Compound  Space group  System  Theory  Remark  Result  experimental value
MoCuAl  P4/nmm  -  DFT-HSE06  -  volume 14.1 Å³ per atom  -
LiYCl₄  C2/m  uniaxially strained by +1% along [010]  DD-r2SCANH+SOC  -  computed band gap 7.13 eV  -
LiAuSn  P63/mmc  -  WC  -  energy of formation -0.43 eV per atom  -
NbVF₆  I4/mmm  uniaxially strained by +0.5% along [110]  DFT-HSE06  -  volume 16.6 Å³ per atom  -
Rb₂TeF₄Br₂  I4/mmm  -  MS2  -  volume 28.2 Å³ per atom  -
CsRbSrSe2O8  R3m  -  DFT-HSE06  -  highest zone-centre vibration of the computed cell 943.3 cm⁻¹  -
MnRuNiAl  F-43m  -  AM05  -  net moment 0.99 μB per atom  -
PSeCl  P2₁/m  -  rVV10  -  energy of formation -0.28 eV per atom  -
Rb₂CrH₅  P4/mmm  -  PBEsol+DMFT  not the ground state  largest lasting moment of a d shell in the paramagnet 3.352 μB; largest instantaneous moment of a d shell 3.523 μB  -
SnGe₉  Cm  -  DFT-PBEsol  -  volume 23.9 Å³ per atom  -
In₂GaAs₂Bi  Cm  -  DFT-HSE06  doubtful: it includes the strain energy of another functional's geometry  energy of formation -0.24 eV per atom  -
GaGe  P4/nmm  on the lattice of SnGe  optB88-vdW  -  computed band gap 0.00 eV  -
AlBN₂  Pmn2₁  P = 4 GPa  DFT-PBEsol  -  computed smallest direct gap 4.473 eV  -
MnFe₂Al₃  P4/mmm  P = 8 GPa  PET-OMat-S (machine-learned potential)  without LO-TO splitting  top optical phonon 369 cm⁻¹  -
Cd₅STe₄  R3m  -  DFT-r2SCAN  -  energy of formation -0.59 eV per atom  -
NbCoNiAl  F4̄3m  P = 3 GPa  optB86b-vdW  -  net moment 0.18 μB per atom  -
RbLiCl₂  Cmcm  -  DFT-r2SCAN  -  energy of formation -2.16 eV per atom  -
Sn₅Pb₃O₁₂  P1  -  MACE-MPA-0 (machine-learned potential)  -  transverse speed of sound in a polycrystal 2.062 km/s; elastic Debye temperature 274.7 K  -
CaZrIr  P4/nmm  -  DFT-r2SCAN  -  density of states within about 0.2 eV of the Fermi level 1.074 states/eV per atom; Drude plasma energy (mean over directions) 3.347 eV; Drude plasma energy (in the basal plane) 3.863 eV; Drude plasma energy (along c) 1.936 eV; resistivity times mean free path, ρλ (mean over directions) 14.07 10⁻¹⁶ Ω m²; resistivity times mean free path, ρλ (in the basal plane) 10.59 10⁻¹⁶ Ω m²  -
Ta₂Ru₃C₂N₃  P3m1  -  DFT-HSE06  doubtful: it includes the strain energy of another functional's geometry  energy of formation 0.14 eV per atom  -
Au₂AgZn  P4/mmm  -  MACE-MPA-0 (machine-learned potential)  -  volume 17.1 Å³ per atom  -
BaSnN₂  I4̄2d  -  rSCAN  -  hole mass (harmonic mean over directions) 1.290 m_e  -
ottemannite (tin sesquisulfide)  -  -  DFT-r2SCAN  without LO-TO splitting  top optical phonon 318 cm⁻¹  -
WNbCu₃Al₃  P4mm  -  PET-OMAD-S (machine-learned potential)  -  volume 14.1 Å³ per atom  -
H₂InCl₅  P1  in the H₂GaCl₅ lattice  r2SCAN+D3(BJ)  -  computed band gap 3.95 eV  -
Ni₇Cu  Fm3̄m  in the Pd₇Cu lattice  DFT-r2SCAN  without LO-TO splitting  top optical phonon 115 cm⁻¹  -
Li₂Zn₂AsP  Cm  -  DFT-HSE06  -  highest zone-centre vibration of the computed cell 341.4 cm⁻¹; energy of mixing from LiZnAs and LiZnP in the P63mc structure 3.454 meV/atom  -
La2SeF2Cl2  R-3m  -2.4% uniaxial strain along [1-100]  DFT (LDA)  -  energy relative to the unstrained cell 4.504 meV/atom; uniaxial stress, positive in tension -2.835 GPa  -
LiCuGa₂SeS₃  P1  -  DFT-PBEsol  -  static permittivity 9.7  -
Zr5Al  Cmmm  -  DFT-HSE06  -  energy of formation -0.16 eV per atom  -
cubic indium nitride  -  -0.8% equibiaxial strain in (001)  PET-OMat-S+D3(BJ) (machine-learned potential)  without LO-TO splitting  top optical phonon 459 cm⁻¹  InN (F-43m): highest zone-centre phonon = 457 cm⁻¹ (film, Raman scattering)
HfPd₅  Cmmm  -  DFT-PBEsol  without LO-TO splitting  top optical phonon 207 cm⁻¹  -